Calculated properties

* Sc2SSe2 in P-6m2, no. 187: rSCAN (remark: doubtful) electron effective mass 1.03 m_e
* LaGe in Pnma, no. 62: r²SCAN density of states within about 0.2 eV of the Fermi level 0.767 states/eV per atom
* TiTa2NbC4 in Cmmm, no. 65, biaxially strained by +1.6% in the (001) plane: GGA-PBEsol density of states within about 0.2 eV of the Fermi level 0.324 states/eV per atom, energy relative to the unstrained cell 10.85 meV/atom, mean in-plane stress, positive in tension 10.30 GPa
* Sn7Ge3Si6 in Pm, no. 6, biaxially strained by -1.5% in the (010) plane: GGA-PBEsol density of states within about 0.4 eV of the Fermi level 0.159 states/eV per atom, energy relative to the unstrained cell 4.094 meV/atom, mean in-plane stress, positive in tension -1.627 GPa
* portlandite (CaH2O2): PET-OMat-S+D3(BJ) (machine-learned potential) volume 10.6 Å³/atom [lab value: volume = 11.04 Å³/atom (diffraction)]
* CsLiMoO4 in F-43m: GGA-PBE calculated smallest direct gap 4.559 eV [lab value: optical gap = 4.2 eV (single crystal, optical absorption edge)]
* BaNaSi4 in P2/m, no. 10: LDA density of states within about 0.2 eV of the Fermi level 0.349 states/eV per atom
* KLiSe in P4/nmm, +0.8% uniaxial strain along [100]: r2SCAN+D3(BJ) static dielectric constant 7.5
* HfZrGe2O8 in C2/m, no. 12: GGA-PBEsol (remark: doubtful) hole mass (harmonic mean over directions) 2.018 m_e
* Al2SeS in P-6m2, no. 187: PET-OMAD-S+D3(BJ) (machine-learned potential) lowest optical phonon at the zone centre (negative if imaginary) 34.09 cm⁻¹
* SiGe in Cm, no. 8, under uniaxial strain of -3% in the [100] direction: Tersoff (force field) volume 20.9 Å³/atom
* R-Nb2O5, biaxially strained by -1% in the (001) plane: LDA calculated band gap 1.93 eV [lab value: Nb2O5 (phase not stated): band gap = 3.4 eV (n-type)]
* SiO2 in P6222, +2.4% biaxial strain in the (10-10) plane: SevenNet-0 (machine-learned potential) volume 14.3 Å³/atom [lab value: unstrained SiO2 (P6222): volume = 13.23 Å³/atom (diffraction)]
* Zn2SSe in P-4m2, no. 115: GGA-PBE lattice constant a 3.948 Å, lattice constant c 5.582 Å, density 4.614 g/cm³, mean distance to the nearest neighbour 2.397 Å, shortest distance from Zn to its first shell of neighbours 2.377 Å, longest distance from Zn to its first shell of neighbours 2.460 Å
* In2B2AsSb3 in Pmm2, no. 25: PET-OMat-S (machine-learned potential) (remark: doubtful: it relaxed to a cell whose proportions differ from the given one's by over 8%) formation energy 0.34 eV/atom
* CdSnO3 in C2/m, no. 12: SevenNet-l3i5 (machine-learned potential) volume 14.3 Å³/atom
* CdHgTe2 in P-4m2, -1% uniaxial strain along [100]: Stillinger-Weber (force field) energy relative to the unstrained cell 0.504 meV/atom, uniaxial stress, positive in tension -0.477 GPa
* CaHBr in P63/mmc, no. 194: LDA mean electronic relative permittivity 4.357
* Ta2Nb3C5 in R-3m, no. 166: GGA-PBEsol density of states within about 0.2 eV of the Fermi level 0.361 states/eV per atom
* Ge5SiN8 in I-4, no. 82, biaxially strained by +1.2% in the (001) plane: GGA-PBEsol strain normal to the (001) plane -1.339 %
* In2Al2S5O in C2: GGA-PBEsol shortest distance from Al to its first shell of neighbours 2.046 Å, longest distance from Al to its first shell of neighbours 2.046 Å
* Ta4MoS10, two-dimensional crystal, isotropic in-plane strain of +0.8%: CHGNet 0.3.0 (machine-learned potential) energy relative to the unstrained cell 1.291 meV/atom, mean in-plane stress, positive in tension 0.790 N/m
* fluorite TiO2: r²SCAN shear modulus (Hill average) 96.70 GPa, Young's modulus (Hill average) 259.8 GPa, energy relative to the C2/m structure 282.4 meV/atom, Poisson's ratio (Hill average) 0.343 [lab value: TiO2 (phase not stated): Young's modulus = 290 GPa (ceramic); TiO2 (rutile, P42/mnm): shear modulus = 112.44 GPa (single crystal, 298 K, Hill average from single-crystal constants, ultrasonic pulse), Poisson's ratio = 0.27 (ceramic, fully dense)]
* CrI3, two-dimensional crystal: RPBE magnetic moment 0.75 μB/atom
* Sc3GaN4 in P-6m2, no. 187: GGA-PBE volume 13.0 Å³/atom
* LuSc4N5 in I4/m, no. 87: r²SCAN formation energy -2.16 eV/atom
* CoNi3Al4 in P4/mmm, no. 123, biaxially strained by +0.75% in the (001) plane: EAM (force field) energy relative to the unstrained cell 0.133 meV/atom, mean in-plane stress, positive in tension 0.248 GPa
* Ga6AlP2As5 in R3m, no. 160, under uniaxial strain of +1% in the [0001] direction: r²SCAN electron effective mass 0.09 m_e
* MnS in R-3m, no. 166, under uniaxial strain of +1.6% in the [0001] direction: GGA-PBE volume 17.0 Å³/atom [lab value: unstrained MnS (F-43m): volume = 21.95 Å³/atom (diffraction)]
* Pd2NiSi6 in Immm, no. 71: SevenNet-l3i5 (machine-learned potential) lowest optical phonon at the zone centre (negative if imaginary) 65.59 cm⁻¹
* ZrSiC2 in P63mc, no. 186: r²SCAN elastic constant C13 93.36 GPa, elastic constant C33 365.9 GPa, elastic constant C44 6.31 GPa, Poisson's ratio (Hill average) 0.422
* MgLaTl in P-62m, no. 189, under uniaxial strain of +0.8% in the [11-20] direction: GGA-PBEsol mean transverse strain -0.206 %